Calculated properties

We ran PET-OMat-S (machine-learned potential) on KYSe2 (R-3m) and found that its lattice thermal conductivity (κxx + κyy + κzz)/3 at room temperature is 3.773 W/mK, its κph(300 K) perpendicular to the c axis is 4.714 W/mK, its phonon thermal conductivity along the c-axis at room temperature is 1.889 W/mK and its mean κ_lat of the monoisotopic crystal at room temperature is 3.853 W/mK.
When Hf2Ge (I4/mcm) (+2.4% biaxial strain in the (001) plane, other dimensions held) is calculated with PBEsol (remark: doubtful), the phonon contribution to the basal-plane electrical resistivity at room temperature is 46.47 μΩ·cm, the phonon-limited resistivity along the c axis at room temperature is 17.57 μΩ·cm, the λep is 0.333 and the electron mean free path (EMFP) at room temperature is 8.015 nm. Experimentally, unstrained Hf2Ge (I4/mcm) has a resistivity of 40 μΩ cm (polycrystal, 293 K, four-probe).
We ran r2SCAN on rock salt cesium chloride (Fm-3m) and found that its calculated band-gap energy is 5.5 eV. As measured, CsCl (CsCl type, Pm-3m) has a band gap of 8.3 eV (mostly low-temperature values).
When hcp cadmium is calculated with PBEsol, the elastic stiffness c13 is 55.51 GPa, the elastic stiffness c33 is 59.55 GPa, the elastic stiffness c44 is 9.69 GPa, the Poisson's ratio (Voigt–Reuss–Hill average) is 0.419, the longitudinal sound velocity vl (polycrystalline) is 2.875 km s⁻¹ and the transverse sound velocity vt of the polycrystalline aggregate is 1.074 km s⁻¹. Experimentally, it has a C13 of 40.53 GPa (hcp, single crystal, 300 K, adiabatic), a C33 of 50.9 GPa (at 300 K, by ultrasonic pulse-echo, on a single crystal), a C44 of 19 GPa (hcp (Mg type), single crystal), a Poisson's ratio of 0.3 (polycrystal, 295 K), a longitudinal speed of sound of 2.78 km/s (bulk (plate) velocity) and a transverse speed of sound of 1.5 km/s (polycrystal, 293 K).
When zinc blende gallium arsenide (F-43m) (-0.5% uniaxial strain along [110]) is calculated with GFN1-xTB (tight binding), the E_strained − E_unstrained is 0.156 meV per atom and the σ_uniaxial (tensile > 0) is -0.402 GPa.
We ran WC on L12 Pt3In and found that its elastic stiffness c44 is 90.47 GPa, its Poisson's ratio (Voigt–Reuss–Hill average) is 0.353, its longitudinal sound velocity vl (polycrystalline) is 4.161 km s⁻¹, its transverse sound velocity vt of the polycrystalline aggregate is 1.981 km s⁻¹ and its Debye temperature from elastic wave velocities is 262.7 K. Experimentally, it has a Debye temperature of 272 K (Cu3Au type, calorimetric, extrapolated to 0 K).
We ran AM05 on ordered Sc0.5Al0.5N (P3m1) (remark: without LO-TO splitting) and found that its maximum zone-center phonon frequency (no LO-TO splitting) is 662 cm-1.
We ran PBEsol on HSE06 bands with spin–orbit coupling on ordered Ga0.5Al0.5P (P3m1) (+2% biaxial strain in the (0001) plane) and found that its orientation-averaged electron mobility at room temperature is 1277 cm2/V·s, its mean electron mobility in the plane of strain at room temperature is 1662 cm2/V·s, its μe at room temperature (⊥ strained plane) is 506.3 cm2/V·s, its p-type carrier mobility at room temperature (orientational average) is 143.0 cm2/V·s, its average hole drift mobility in the plane of strain at room temperature is 115.4 cm2/V·s and its hole mobility perpendicular to the strained plane at room temperature is 198.2 cm2/V·s.
We ran PBEsol on NbIr3 (Pm-3m) and found that its cell volume per atom is 15 Å3/atom. When it is measured, the volume is 14.72 Å³/atom (diffraction).
We ran r2SCAN on CaSnN2 (R-3m) and found that its harmonic average of the effective mass of holes over crystal directions is 0.806 m₀.
We ran PBEsol on InGaAlP3 (P3m1) and found that its harmonic average of the effective mass of holes over crystal directions is 0.237 m₀.
We ran PBE on zinc blende gallium phosphide (F-43m) (+0.8% biaxial strain in the (001) plane) and found that its harmonic average of the effective mass of holes over crystal directions is 0.208 m₀, its E_strained − E_unstrained is 1.151 meV per atom and its average of the two in-plane principal stresses (tension taken as positive) is 1.081 GPa. Experimentally, unstrained GaP (cubic, F-43m) has a hole mass of 0.6 m_e.
When tetragonal germanium dioxide (+3% biaxial strain in the (100) plane) is calculated with optB86b-vdW, the calculated lowest direct bandgap is 1.093 eV. Experimentally, unstrained GeO2 (rutile, P42/mnm) has a band gap of 4.68 eV.
When Cu2InGaO4 (R-3m) is calculated with PET-OMat-S+D3(BJ) (machine-learned potential), the elastic stiffness c44 is 16.02 GPa, the Poisson's ratio (Voigt–Reuss–Hill average) is 0.376, the longitudinal sound velocity vl (polycrystalline) is 5.465 km s⁻¹, the transverse sound velocity vt of the polycrystalline aggregate is 2.438 km s⁻¹ and the Debye temperature from elastic wave velocities is 352.9 K.
We ran GW (G0W0 from LDA) on rock salt potassium fluoride and found that its calculated lowest direct bandgap is 10.18 eV. Experiment gives it a band gap of 11.0 eV.
We ran PET-OMat-S (machine-learned potential) on TiAgRu2 (I-4m2) and found that its cell volume per atom is 15 Å3/atom.
We ran r2SCAN on rutile SnO2 (P42/mnm) (-1.6% biaxial strain in the (001) plane) and found that its electron effective mass is 0.22 m₀. Experimentally, unstrained SnO2 (P42/mnm) has an electron mass of 0.3 m_e (density-of-states).
When BeTe (F-43m) (at 6 GPa) is calculated with PBEsol, the Poisson's ratio (Voigt–Reuss–Hill average) is 0.272, the longitudinal sound velocity vl (polycrystalline) is 5.056 km s⁻¹, the transverse sound velocity vt of the polycrystalline aggregate is 2.828 km s⁻¹ and the Debye temperature from elastic wave velocities is 343.5 K.
We ran PBE on AgCu2In (P-6m2) (remark: doubtful) and found that its average Fermi velocity is 9.774 10⁵ m/s.
When SnSb (tin antimonide) (I4mm) is calculated with PBEsol, the cell volume per atom is 29 Å3/atom. In the lab, SnSb (Fm-3m) shows a volume of 28.79 Å³/atom (diffraction).
When NaGe3 (Pm-3m) is calculated with PET-OMAD-S (machine-learned potential), the wavenumber of the lowest-lying optical phonon at the Brillouin zone centre (negative if imaginary) is -91.60 cm-1.
When MoTiN2 (P-6m2) is calculated with PBEsol, the bulk modulus is 330 GPa.
We ran LDA on PtGeO2 (R-3m) and found that its electronic DOS in a window of about ±0.2 eV centered on the Fermi energy is 0.523 states/eV per atom and its average Fermi velocity is 3.579 10⁵ m/s.
We ran LDA on In2PSb (P-4m2) and found that its bulk modulus is 57 GPa.